DFT results

## Al₅CuPt₂ (space group No. 6), +1.5% isotropic strain within the (010) plane
PET-OMAD-S (machine-learned potential) results
cell volume per atom: 15 Å³/atom

## Fe2PdNi (space group P4/mmm), +3% biaxial strain in the (001) plane
DFT-PBEsol results
cell volume per atom: 12 Å³/atom

## PbBr₂ (lead(II) bromide) (space group No. 136), +0.5% isotropic strain within the (001) plane
DFT-PBEsol results
cell volume per atom: 38 Å³/atom
experiment: unstrained PbBr2 (Pnma): volume 30.34 Å³/atom (diffraction)

## CuAu-I GaAlAs₂, +1% [100] uniaxial strain
DFT-r2SCAN results
cell volume per atom: 23 Å³/atom

## CsRbPdIBr5 (space group Imm2)
DFT-PBEsol results
cell volume per atom: 33 Å³/atom

## RbYOTe (space group Pmm2), -2.25% biaxial strain in the (001) plane
DFT-PBE results
cell volume per atom: 34 Å³/atom

## Co₃Ti₃Ge₂Si (space group No. 174), -2% isotropic strain within the (0001) plane
DFT-PBE results
cell volume per atom: 13 Å³/atom

## CrLi₂O₂ (space group No. 164)
MACE-MPA-0 (machine-learned potential) results
cell volume per atom: 10 Å³/atom

## 4H-silicon carbide, +3% isotropic strain within the (0001) plane
DFT (LDA) results
cell volume per atom: 11 Å³/atom
experiment: unstrained SiC (R3m): volume 10.36 Å³/atom (diffraction)

## Cu (copper), -0.8% isotropic strain within the (001) plane
MEAM (force field) results
cell volume per atom: 12 Å³/atom
experiment: unstrained Cu (Fm-3m): volume 11.81 Å³/atom (diffraction)

## Be₄TeS₇ (space group No. 216)
MACE-MPA-0 (machine-learned potential) results
cell volume per atom: 20 Å³/atom

## Al₂Au₂EuK (space group No. 8)
DFT-PBE results
cell volume per atom: 24 Å³/atom

## RuCuBaAs₂ (space group No. 119), +1.5% isotropic strain within the (001) plane
PET-OMAD-S (machine-learned potential) results
cell volume per atom: 21 Å³/atom

## TiPd2Zn (space group P4/mmm), +2% biaxial strain in the (001) plane
RPBE results
cell volume per atom: 16 Å³/atom

## Mg2ZrO4 (space group Imma)
MACE-MPA-0 (machine-learned potential) results
cell volume per atom: 12 Å³/atom

## GeSi₃C₃Sn (space group No. 5), +3% isotropic strain within the (001) plane
PET-OMAD-S (machine-learned potential) results
cell volume per atom: 14 Å³/atom

## SnCuAg₂ (space group No. 25), +3% isotropic strain within the (010) plane
DFT-PBE results
cell volume per atom: 18 Å³/atom

## CdS (cadmium sulphide) (space group No. 154)
PET-MAD-S 1.6+D3(BJ) (machine-learned potential) results
remark: doubtful
cell volume per atom: 20 Å³/atom
experiment: CdS (F-43m): volume 24.81 Å³/atom (diffraction)

## ZnCd₂Te₃ (space group No. 119)
DFT (LDA) results
cell volume per atom: 31 Å³/atom

## TiSi₃O₈ (space group No. 12)
DFT-r2SCAN results
cell volume per atom: 8 Å³/atom

## PbSi4CGe4 (space group Imm2)
PET-MAD-S 1.6 (machine-learned potential) results
cell volume per atom: 21 Å³/atom

## GeSi₇ (space group No. 146)
Tersoff (force field) results
cell volume per atom: 19 Å³/atom

## Ti2Pt2SSe7 (space group P3m1)
PBE+D3(BJ) results
cell volume per atom: 20 Å³/atom

## Zr₂PbBaO₆ (space group No. 123), external pressure of 5 GPa
PET-OMat-S (machine-learned potential) results
cell volume per atom: 14 Å³/atom